Simulation summary

formula & symmetry & system & functional & remark & result & measured \\
\hline
hexagonal SrIn$_{2}$N$_{2}$ & P6$_{3}$/mmc & - & GGA-PBEsol & without LO-TO splitting & highest zone-center phonon 482 cm⁻¹ & - \\
orthorhombic ordered Ga$_{0.875}$Al$_{0.125}$Sb & Pmm2 & neutral aluminum antisite on the gallium site (site 2 of 5), 32-atom supercell, referenced to the pure elements & HSE & doubtful: it includes the strain energy of another functional's geometry & formation energy -0.06 eV & - \\
(100) tetragonal ordered HgS$_{0.4}$Se$_{0.4}$Te$_{0.2}$ surface & I$\bar{4}$m2 & 4.3 Å thick & r²SCAN & - & surface energy 0.15 J/m² & - \\
rhombohedral SrPdZnGa & R3m & lanthanum incorporated on the strontium sublattice, 1-in-8 replacement & GGA-PBEsol & - & substitution energy -0.23 eV & - \\
orthorhombic PtAg & Pmmn & - & DFT-LDA & - & density of states within about 0.2 eV of the Fermi level 0.470 states/eV per atom; mean Fermi velocity 6.938 10⁵ m/s & - \\
trigonal Cs$_{2}$SnCl$_{6}$ (cesium hexachlorostannate) & P$\bar{3}$m1 & - & r²SCAN & - & volume 31.5 Å³ per atom & Cs2SnCl6 (Fm-3m): volume 30.97 Å³/atom (diffraction) \\
RbLiSnF6 & P312 & (11-20) surface, 8.1 Å film & SOGGA & doubtful: it includes the strain energy of another functional's geometry & surface energy 0.69 J/m² & - \\
(100) orthorhombic La$_{2}$TaN$_{3}$O surface & Immm & 5.9 Å thick & r2SCAN+rVV10 & - & calculated band gap 0.91 eV & - \\
rhombohedral Ba$_{3}$CaNi & R$\bar{3}$m & copper incorporated on the nickel sublattice, 1-in-7 replacement & HISS & - & density of states within about 0.4 eV of the Fermi level 0.729 states/eV per atom & - \\
(10$\bar{1}$0) trigonal FeCo$_{3}$ surface & P$\bar{3}$m1 & 10.6 Å thick & HSE & doubtful & work function 4.53 eV & - \\
ScAlSe3 & Cmc21 & - & PET-MAD-S 1.6+D3(BJ) (machine-learned potential) & - & formation energy -1.41 eV per atom & - \\
Al7P2As5 & I-4m2 & neutral P interstitial, 70-atom cell & MGGAC & - & net spin moment of the cell 1 μB; largest spin moment on one atom 0.295 μB & - \\
tetragonal AgBSe$_{2}$ & I$\bar{4}$2d & - & GGA-PBEsol & - & volume 18.6 Å³ per atom & - \\
NiAlP & - & (110) film, ~12 Å thick, indexed on the ordered crystal's axes & r²SCAN & - & density of states within about 0.2 eV of the Fermi level 0.179 states/eV per atom & - \\
ZrSnGeSiO8 & Pm & - & GGA-PBEsol & - & hole mass (harmonic mean over directions) 1.534 m_e; shear modulus (Hill average) 115.3 GPa; Young's modulus (Hill average) 295.9 GPa; highest zone-centre vibration of the computed cell 839.5 cm⁻¹; Poisson's ratio (Hill average) 0.283; longitudinal speed of sound in a polycrystal 8.126 km/s & - \\
MgSc2Ni & P4/mmm & (110) surface, 9.0 Å film & HSE & doubtful: it includes the strain energy of another functional's geometry & surface energy 1.19 J/m² & - \\